polar o-ZrO₂ with 3.12% of the cations replaced by Mg and 1.56% of the O sites left vacant as compensation, film orientation (001), -1% biaxial strain, Zr₃₁MgO₆₃ simulation cell, one quasi-random structure
functional: PBEsol
remark: not checked against measurements
a-axis lattice parameter: 5.195 Å
b-axis length: 4.998 Å
c-axis lattice parameter: 5.115 Å

GaN, layered hexagonal, buckling suppressed by constraint, B dopant on 8.33% of cation sites, zero external stress, random alloy modelled by one Ga₄₄B₄N₄₈ SQS
functional: r2SCAN+rVV10
remark: not checked against measurements
a-axis lattice parameter: 3.209 Å
c-axis lattice parameter: 4.932 Å

HfGeTe [P4/nmm, tetragonal]
functional: r2SCAN
a-axis length: 3.731 Å
c-axis lattice parameter: 10.248 Å
lab value: a = 3.87, c = 8.5 Å

Ge-doped polar orthorhombic (Pca2_1) ZrO₂ with Ge on 6.25% of the cation sites and uncompensated vacancies on 1.56% of the O sites, zero external stress, random alloy modelled by one Zr₃₀Ge₂O₆₃ SQS
functional: HSE06
remark: not checked against measurements
a-axis lattice parameter: 5.288 Å
b-axis length: 5.045 Å
c-axis lattice parameter: 5.088 Å

CsCl-type LuCd [Pm-3m]
functional: r2SCAN
a-axis length: 3.643 Å
lab value: a = 3.64 Å (CsCl type, 298 K)

wurtzite AlN with Zn on 4.17% of the cation sites and Zr on 4.17% of the cation sites, stress-free, one quasi-random Al44Zn2Zr2N48 cell
functional: r2SCAN
remark: not checked against measurements
a-axis lattice parameter: 3.136 Å
c-axis lattice parameter: 5.004 Å

tetragonal Pt₂Si
functional: PBEsol
a-axis length: 3.930 Å
c-axis lattice parameter: 5.941 Å
lab value: a = 3.933, c = 5.91 Å (tetragonal)

Al₀.₈₃Sc₀.₁₇N, layered hexagonal, buckling suppressed by constraint, Lu dopant on 12.5% of cation sites, zero external stress, random alloy modelled by one Al₃₄Sc₈Lu₆N₄₈ SQS
functional: PBEsol
remark: not checked against measurements
a-axis lattice parameter: 3.441 Å
c-axis lattice parameter: 4.307 Å

anatase-type TiO₂ with Sn occupying 1 of the Ti sites in 16 formula units, fully relaxed, P-4m2, axes of the ideal anatase cell, a ≤ b
functional: LDA
remark: not checked against measurements
cell length a: 3.751 Å
cell length b: 3.751 Å
c-axis lattice constant: 9.562 Å
volume per f.u.: 33.63 Å^3

RuAl [Pm-3m, cubic]
functional: RPBE
a-axis length: 3.020 Å
lab value: a = 2.992 Å (quoted from Fleischer et al.)

lithium- and silicon-codoped wurtzite AlN, with 2.08% and 4.17% of cation sites occupied, respectively, zero external stress, random alloy modelled by one Al₄₅Si₂LiN₄₈ SQS
functional: HSE06
remark: not checked against measurements
a-axis lattice parameter: 3.101 Å
c-axis lattice parameter: 4.960 Å

perovskite SrTiO₃ (1 V_Sr + 2 H_i, 8-f.u. supercell), lowest in energy of the configurations tested, no applied stress, space group Pm, referred to pseudocubic axes a ≤ b ≤ c
functional: r2SCAN+rVV10
remark: not checked against measurements
cell length a: 3.877 Å
cell length b: 3.911 Å
c-axis lattice constant: 3.918 Å
volume per f.u.: 59.40 Å^3
mean bridging-anion bond angle between neighbouring octahedra: 166.1 deg
max. cell-angle deviation from 90°: 0.1 deg

polar o-Hf₀.₅Zr₀.₅O₂ with 6.25% of the cations replaced by Y and 1.56% of the O sites left vacant as compensation, film orientation (111), +2% biaxial strain, Hf₁₅Zr₁₅Y₂O₆₃ simulation cell, one quasi-random structure
functional: r2SCAN+rVV10
remark: not checked against measurements
a-axis lattice parameter: 5.302 Å
b-axis length: 5.099 Å
c-axis lattice parameter: 5.125 Å

beryllium- and zirconium-codoped wurtzite AlN, with 16.7% and 16.7% of cation sites occupied, respectively, zero external stress, random alloy modelled by one Al₃₂Be₈Zr₈N₄₈ SQS
functional: PBEsol
remark: not checked against measurements
a-axis lattice parameter: 3.177 Å
c-axis lattice parameter: 4.899 Å

180° domain wall parallel to (21-30) in Al₀.₈₃₃B₀.₁₆₇N (wurtzite, P6_3mc), IDB* wall with one kink per 2.5 unit cells, moving by kink propagation, one random alloy configuration with 216 sites
functional: r2SCAN+rVV10
monodomain lattice parameter a: 3.022 Å
c-axis lattice parameter (single domain): 4.842 Å

V₂GaC MAX phase
functional: r2SCAN
a-axis length: 2.9166 Å
c-axis lattice parameter: 12.7855 Å
lab value: a = 2.93, c = 12.84 Å (MAX phase)

planar-constrained hexagonal h-AlN with 4.17% of the cations replaced by Zn and 2.08% by V, zero external stress, random alloy modelled by one Al₄₅Zn₂VN₄₈ SQS
functional: r2SCAN+rVV10
remark: not checked against measurements
a-axis lattice parameter: 3.293 Å
c-axis lattice parameter: 4.166 Å

zinc blende Al₀.₇₅Sc₀.₂₅N with O on 12.5% of the anion sites and compensating vacancies on 4.17% of the cation sites, zero external stress, random alloy modelled by one Al₃₄Sc₁₂N₄₂O₆ SQS
functional: LDA
remark: not checked against measurements
a-axis lattice parameter: 4.455 Å

calcium- and hafnium-codoped wurtzite GaN, with 8.33% and 8.33% of cation sites occupied, respectively, film orientation (0001), 0% biaxial strain, Ga₄₀Ca₄Hf₄N₄₈ simulation cell, one quasi-random structure
functional: r2SCAN
remark: not checked against measurements
a-axis lattice parameter: 3.270 Å
c-axis lattice parameter: 5.236 Å

TiO₂ (anatase, 16 f.u.) with 2 of the Ti sites occupied by Nd and 1 of the O sites vacant, relaxed to zero stress, lowest-energy configuration sampled, SG P1, axes as in ideal anatase, a ≤ b
functional: r2SCAN+rVV10
remark: not checked against measurements
cell length a: 3.782 Å
cell length b: 3.811 Å
c-axis lattice constant: 10.200 Å
volume per f.u.: 36.75 Å^3
max. cell-angle deviation from 90°: 0.1 deg

layered hexagonal (held flat) GaN with compensating vacancies on 4.17% of the cation sites and compensating vacancies on 4.17% of the N sites, variable-cell relaxation to zero stress, Ga₄₆N₄₆ supercell
functional: r2SCAN+rVV10
a-axis lattice parameter: 3.310 Å
c-axis lattice parameter: 4.689 Å

GaN with 12.5% cation-site Zr doping compensated by 4.17% cation-site vacancies in the layered-hexagonal (h-BN-type) phase, layers held planar, zero external stress, random alloy modelled by one Ga₄₀Zr₆N₄₈ SQS
functional: r2SCAN
remark: not checked against measurements
a-axis lattice parameter: 3.357 Å
c-axis lattice parameter: 4.748 Å

zinc blende AlN doped with 4.17% Gd on the cation sites, zero external stress, random alloy modelled by one Al₄₆Gd₂N₄₈ SQS
functional: PBEsol
remark: not checked against measurements
a-axis lattice parameter: 4.415 Å

NbN [Fm-3m, cubic]
functional: r2SCAN
remark: in r2SCAN the structure is unstable, or nearly so, even before it's strained
a-axis length: 4.411 Å
lab value: a = 4.388 Å (δ, NaCl type, N-deficient, NbN0.88-NbN0.98)

W
functional: RPBE
a-axis length: 3.1972 Å
lab value: a = 3.16 Å (powder, Debye-Scherrer X-ray diffraction)

Rh₃Te₂ [Cmcm, orthorhombic], cell edges ordered a < c < b
functional: r2SCAN
a-axis length: 3.716 Å
b-axis length: 12.539 Å
c-axis lattice parameter: 7.749 Å
lab value: a = 3.697, b = 12.446, c = 7.694 Å (diffraction, on the paper's own axes)

perovskite BaTiO3, (111) film at -2% biaxial strain, space group R3m, pseudocubic axes a ≤ b ≤ c
functional: LDA
remark: not checked against measurements
cell length a: 3.909 Å
cell length b: 3.909 Å
c-axis lattice constant: 3.909 Å
volume per f.u.: 59.69 Å^3
mean bridging-anion bond angle between neighbouring octahedra: 176.0 deg
max. cell-angle deviation from 90°: 1.2 deg

r-TiO₂ (rutile phase), (101) film at -0.5% biaxial strain, space group P21/c, the ideal rutile cell's axes
functional: r2SCAN+rVV10
remark: not checked against measurements
cell length a: 4.573 Å
cell length b: 4.561 Å
c-axis lattice constant: 2.954 Å
volume per f.u.: 30.80 Å^3
max. cell-angle deviation from 90°: 0.5 deg

calcium and titanium co-doped zinc blende AlN, 4.17 at.% Ca and 4.17 at.% Ti on the cation sublattice, zero external stress, random alloy modelled by one Al₄₄Ca₂Ti₂N₄₈ SQS
functional: PBEsol
remark: not checked against measurements
a-axis lattice parameter: 4.419 Å

D022 Al₃V
functional: PBEsol
a-axis length: 3.738 Å
c-axis lattice parameter: 8.245 Å
lab value: a = 3.78, c = 8.322 Å (tetragonal)

polar orthorhombic (Pca21) Hf0.5Zr0.5O2 with Ce on 6.25% of the cation sites, (001) film at -1% biaxial strain, one quasi-random Hf15Zr15Ce2O64 cell
functional: PBEsol
remark: not checked against measurements
a-axis lattice parameter: 5.208 Å
b-axis length: 5.011 Å
c-axis lattice parameter: 5.120 Å

perovskite SrSnO3, (001) film at -1% biaxial strain, space group P21/m, pseudocubic axes a ≤ b
functional: PBEsol
remark: not checked against measurements
cell length a: 4.004 Å
cell length b: 4.004 Å
c-axis lattice constant: 4.079 Å
volume per f.u.: 65.39 Å^3
mean bridging-anion bond angle between neighbouring octahedra: 155.7 deg
max. cell-angle deviation from 90°: 0.2 deg